{"formula": "TaMoCN", "sg": "Pmm2", "xc": "SCAN", "density of states within about 0.2 eV of the Fermi level [states/eV per atom]": 0.108}
{"formula": "PdPtSi", "sg": "P63/mmc", "case": "on the lattice of PtNiSi", "xc": "optB88-vdW", "remark": "doubtful: it relaxed to a cell whose proportions differ from the given one's by over 8%", "density of states within about 0.2 eV of the Fermi level [states/eV per atom]": 0.355}
{"formula": "Nb2Ta3C5", "sg": "C2/m", "xc": "WC", "density of states within about 0.2 eV of the Fermi level [states/eV per atom]": 0.331}
{"formula": "L11 CuPt", "sg": "R-3m", "case": "+2% uniaxial strain along [0001], other dimensions held", "xc": "PBE", "density of states within about 0.2 eV of the Fermi level [states/eV per atom]": 0.435, "mean Fermi velocity [10⁵ m/s]": 7.400, "energy relative to the unstrained cell [meV/atom]": 4.734, "uniaxial stress, positive in tension [GPa]": 5.636}
{"formula": "iron monosilicide", "sg": "Fm-3m", "xc": "PBEsol", "remark": "not the ground state", "density of states within about 0.2 eV of the Fermi level [states/eV per atom]": 1.394, "mean Fermi velocity [10⁵ m/s]": 2.547, "spin polarisation near the Fermi level [%]": -60.69, "largest spin moment on one atom [μB]": 1.201, "energy relative to the P213 structure [meV/atom]": 839.2}
{"formula": "InNiCo2", "sg": "I4/mmm", "xc": "rSCAN", "density of states within about 0.2 eV of the Fermi level [states/eV per atom]": 0.774, "mean Fermi velocity [10⁵ m/s]": 3.519, "spin polarisation near the Fermi level [%]": -56.81, "largest spin moment on one atom [μB]": 1.839}
{"formula": "Re2W", "sg": "Fmmm", "xc": "PBE", "density of states within about 0.2 eV of the Fermi level [states/eV per atom]": 0.920}
{"formula": "AlPd5I2", "case": "freestanding sheet, -1.5% uniaxial strain in its plane, at right angles to a shortest lattice vector", "xc": "PBE", "remark": "doubtful", "density of states within about 0.2 eV of the Fermi level [states/eV per atom]": 0.402}
{"formula": "AuIn2", "sg": "P-3m1", "case": "on the lattice of CuIn2", "xc": "PBEsol", "density of states within about 0.2 eV of the Fermi level [states/eV per atom]": 0.300, "mean Fermi velocity [10⁵ m/s]": 11.31}
{"formula": "CsCl-type ruthenium monoaluminide", "case": "on the lattice of RuGa", "xc": "PBE", "density of states within about 0.2 eV of the Fermi level [states/eV per atom]": 0.843, "mean Fermi velocity [10⁵ m/s]": 5.292, "shear modulus (Hill average) [GPa]": 98.26, "Young's modulus (Hill average) [GPa]": 250.0, "elastic constant C11 [GPa]": 286.2, "elastic constant C12 [GPa]": 131.4, "measured": "unstrained RuAl (Pm-3m): shear modulus = 106 GPa (polycrystal, experimental column of Table 8), Young's modulus = 271 GPa (polycrystal, experimental column of Table 8)"}
{"formula": "TaNbC2", "sg": "P-6m2", "xc": "PBEsol", "density of states within about 0.2 eV of the Fermi level [states/eV per atom]": 0.441, "mean Fermi velocity [10⁵ m/s]": 6.031}
{"formula": "fluorite-type platinum dialuminide", "xc": "PBEsol", "density of states within about 0.2 eV of the Fermi level [states/eV per atom]": 0.394, "mean Fermi velocity [10⁵ m/s]": 9.909, "shear modulus (Hill average) [GPa]": 43.85, "Young's modulus (Hill average) [GPa]": 118.9, "elastic constant C11 [GPa]": 187.5, "elastic constant C12 [GPa]": 112.1}
{"formula": "Li2AsCl", "sg": "P-6m2", "case": "at 8 GPa", "xc": "r²SCAN", "density of states within about 0.2 eV of the Fermi level [states/eV per atom]": 0.083}
{"formula": "Mn2As", "sg": "P4/nmm", "xc": "LDA", "density of states within about 0.2 eV of the Fermi level [states/eV per atom]": 0.899, "spin polarisation near the Fermi level [%]": -12.48, "largest spin moment on one atom [μB]": 2.725, "measured": "ordered moment = 3.5 μB (for Mn, neutron powder diffraction)"}
{"formula": "BC2O", "sg": "Pmm2", "xc": "MS2", "density of states within about 0.2 eV of the Fermi level [states/eV per atom]": 0.146}
{"formula": "PtCo2TiSi4", "sg": "Pm", "case": "-3% uniaxial strain along [100]", "xc": "PBE", "density of states within about 0.2 eV of the Fermi level [states/eV per atom]": 0.596, "energy relative to the unstrained cell [meV/atom]": 3.270, "uniaxial stress, positive in tension [GPa]": -1.965}